Crystal, Space group, Functional, Result, observed
C4H6N2OS, P212121, r2SCAN+rVV10, distance to the convex hull 268 meV/atom; E_coh 4.45 eV per atom; crystallographic density D_x 1.56 g/cm^3, -
Ti4CrSb2, No. 140, DFT (r2SCAN), N(E_F) including spin-orbit coupling 0.25 per eV per atom, -
Co2B, No. 62, DFT (r2SCAN), Co 3d projected DOS at the Fermi level (states/eV per Co atom) 1.08; B 2p projected DOS at the Fermi level (states/eV per B atom) 0.19, -
Ac(CN2)Cl, No. 11, DFT (r2SCAN), magnitude of C_Q(Cl) 3.96 MHz; position of the highest-frequency peak in the chlorine NQR spectrum 2.20 MHz, -
TaIr2Zn, I4/mmm, DFT (r2SCAN), Ta 5d electron count per atom (filled states) 4.0; centre of gravity of the occupied Ta 5d states with respect to the Fermi energy -3.72 eV; Ir 5d electron count per atom (filled states) 8.1; centre of gravity of the occupied Ir 5d states with respect to the Fermi energy -3.35 eV; Zn 3d electron count per atom (filled states) 9.9; centre of gravity of the occupied Zn 3d states with respect to the Fermi energy -7.59 eV, -
SrPt2Ga, R-3m, DFT (r2SCAN), enthalpy of formation -0.9 eV per atom, -
SrLa2Au3, No. 65, DFT (r2SCAN), shortest La–Au distance 3.17 Å; shortest Sr–Au distance 3.26 Å, -
Y4InSn3, No. 25, DFT (r2SCAN), N(E_F) including spin-orbit coupling 0.58 per eV per atom, -
Ca2Pd6Sn, C2/m, DFT (r2SCAN), shortest Pd–Sn distance 2.58 Å; shortest Ca–Pd distance 3.00 Å, -
CePdIn2, No. 63, DFT (r2SCAN), magnetic moment per atom 0.3 Bohr magnetons per atom, "saturation moment per atom 0.4 μB (powder, 4.2 K, Faraday balance)"
MoFeNi2, No. 119, DFT (r2SCAN), shortest Fe–Ni distance 2.56 Å; shortest Mo–Fe distance 2.56 Å; shortest Mo–Ni distance 2.56 Å, -
MgAl2Te4, No. 111, r2SCAN+rVV10, CBM effective mass 0.39 m₀, -
Cu2SnS2, No. 6, DFT (r2SCAN), second-order elastic constant C46 -3.2 GPa, -
CeBeH5, No. 44, DFT (r2SCAN), interband ε_2 averaged over 800–2500 nm 3.7, -
ScV2B6, No. 191, DFT (r2SCAN), G 229 GPa; E-modulus 510 GPa; Poisson's coefficient ν 0.11; crystallographic density D_x 4.60 g/cm^3; bulk modulus 210 GPa; universal anisotropy index A^U 0.48, -
HfCu5Zn7, Imm2, DFT (r2SCAN), bare conduction-electron plasma energy E_p 4.56 eV; lowest unscreened intraband plasma energy over electric-field directions 4.35 eV; first (lowest) plasmon energy 13.45 eV; quasi-static Q_LSPR (−ε_1/ε_2) at 633 nm 0.98; absorptance averaged over the solar spectrum in the opaque limit 29 %; luminous transmittance of a 10 nm thick film 32 %, -
SrMgAu2Si, No. 119, DFT (r2SCAN), calculated E_g (with SOC) 0.00 eV, -
La2HfO5, No. 62, hybrid DFT (HSE06), calculated direct gap E_g^dir 5.61 eV; calculated E_g (with SOC) 5.56 eV; calculated minimum direct band gap with spin-orbit coupling 5.61 eV, -
Na2LiRhCl6, R3, r2SCAN shifted to the HSE06 gap, static index of refraction (electronic only) 1.77; clamped-ion dielectric permittivity ε(∞) 3.14; index of refraction at 589 nm 1.82; long-wavelength birefringence 0.020; birefringence (λ = 589 nm) 0.026; reciprocal dispersive power 22, -
Ca2NiRhSb2, No. 72, DFT (r2SCAN), magnitude of C_Q(Sb) 57.9 MHz; position of the highest-frequency peak in the antimony NQR spectrum 16.9 MHz, -
AgCd2GaO4, No. 121, HSE06+SOC, CBM effective mass 0.22 m₀, -
LaSc2Al, No. 123, DFT (r2SCAN), DOS at E_F 0.73 per eV per atom, -
Sc5Ni2Te, No. 140, DFT (r2SCAN), bulk elastic modulus 80 GPa, -
Ca2AuSn3, No. 69, DFT (r2SCAN), ε_2^inter(0.5 eV) 29; ε_2^inter(0.75 eV) 29; ε_2^inter(1 eV) 22; ε_2^inter(1.25 eV) 18; ε_2^inter(1.5 eV) 17; ε_2^inter(2 eV) 27, -